Simulation summary

Formula  Symmetry  System  Theory  Remark  Result  measured
PbSi5N8  R-3m, no. 166  +0.75% biaxial strain in the (0001) plane  PBE  -  unit-cell parameter a 5.744 Å; c 14.35 Å; calculated density 5.586 g cm⁻³; nearest-neighbor distance averaged over all atoms 1.880 Å; shortest N–neighbor distance in the first coordination shell 1.802 Å; longest center-to-vertex distance in the N coordination polyhedron 2.156 Å  -
Zn2SSe  R3m, no. 160  -  HSE06@PBE  -  calculated minimum direct band gap 2.578 eV  -
Ti2HfMoSi4  Pmm2, no. 25  -  PET-OMAD-S (machine-learned potential)  doubtful: it relaxed to a cell whose proportions differ from the given one's by over 8%; without LO-TO splitting  highest-frequency Γ mode without LO–TO splitting 430 1/cm  -
KBiHf2O6  Pmm2, no. 25  +3% uniaxial strain along [010], other dimensions held  PBE  -  E(ε) − E(0) 8.493 meV atom⁻¹; uniaxial stress (tension positive) 6.292 GPa  -
Sb2SeTe2  -  two-dimensional (2D) nanosheet, +1.5% uniaxial strain along a shortest lattice vector, other dimensions held  WC  -  hole eff. mass (directional harmonic avg.) 0.550 m0  -
In2GaSc3S9  -  two-dimensional (2D) nanosheet  HSEsol  -  calculated Eg 2.69 eV  -
hexagonal MnPtGa  P63/mmc  -  r2SCAN  -  total magnetic moment per atom 1.36 μ_B/atom  saturation moment per atom = 0.8767 μB (Ni2In type, powder, 4 K, VSM magnetometry)
Hf2TiVN4  Cmmm  -  SCAN  doubtful  atomic volume 10.6 Å^3/atom  -
In3AlN4  P3m1, no. 156  -  PBEsol  -  atomic volume 14.2 Å^3/atom  -
zirconium disulfide  -  two-dimensional (2D) nanosheet, +1.2% uniaxial strain in its plane, at right angles to a shortest lattice vector  HSE06@PBE  -  electron affinity (EA) 4.81 eV  -
Na2Zn2SiSe  P4mm, no. 99  +3% biaxial strain in the (001) plane, other dimensions held  PBEsol  -  nearest-neighbor distance averaged over all atoms 2.710 Å; shortest Se–neighbor distance in the first coordination shell 2.807 Å; longest center-to-vertex distance in the Se coordination polyhedron 3.127 Å  -
InAlP2  R-3m, no. 166  -  PET-OMAD-S (machine-learned potential)  -  enthalpy of formation -0.18 eV atom⁻¹  -
Cd2MgSe3  P3m1, no. 156  +4.5% uniaxial strain along [1-100], other dimensions held  PBE  -  calculated Eg 0.90 eV  -
Ga6Se7  P2_1/m, no. 11  -  PET-OMAD-S (machine-learned potential)  doubtful: it relaxed to a cell whose proportions differ from the given one's by over 8%; without LO-TO splitting  highest-frequency Γ mode without LO–TO splitting 297 1/cm  -
Mn4O3F9  C2  -  PBE+U  -  total magnetic moment per atom 0.81 μ_B/atom  -
cubic cesium lead bromide  -  at 1.5 GPa  LDA  -  hole eff. mass (directional harmonic avg.) 0.113 m0  CsPbBr3 (Pnma) at ambient pressure: hole mass = 0.24 m_e (single crystal, angle-resolved photoelectron spectroscopy)
LiCa3MgB3N6  R-3m, no. 166  +3.6% biaxial strain in the (0001) plane  SevenNet-l3i5+D3(BJ) (machine-learned potential)  -  E(ε) − E(0) 16.34 meV atom⁻¹; half-trace of the in-plane stress tensor (compression negative) 5.804 GPa  -
Pb2SnTiO6  P4mm, no. 99  -2% biaxial strain in the (001) plane  MACE-MPA-0 (machine-learned potential)  doubtful: it relaxed to a cell whose proportions differ from the given one's by over 8%  E(ε) − E(0) -3.691 meV atom⁻¹; half-trace of the in-plane stress tensor (compression negative) 1.703 GPa  -
CuCr4FeS8  F-43m  -  r2SCAN  -  highest spin moment of any atom 3.413 μ_B  ordered moment = 3.06 μB (powder, for Fe, neutron diffraction)
Hf2SiGe  C2/m, no. 12  -  WC  -  mean density of states in a window of roughly ±0.2 eV centred on EF 0.422 states/eV per atom; average vF 5.066 10⁵ m/s  -
CdSiCTe  P3m1, no. 156  -  PBEsol  -  mean density of states in a window of roughly ±0.2 eV centred on EF 0.278 states/eV per atom; average vF 3.370 10⁵ m/s  -
Cs2MnI6O18  R-3, no. 148  -  r2SCAN  -  highest spin moment of any atom 2.890 μ_B  -
Cs4SnS4  P-43m, no. 215  +3.6% biaxial strain in the (001) plane  PBEsol  -  atomic volume 38.8 Å^3/atom  -
SrCa  Pmma, no. 51  -  PBEsol  -  enthalpy of formation 0.02 eV atom⁻¹  -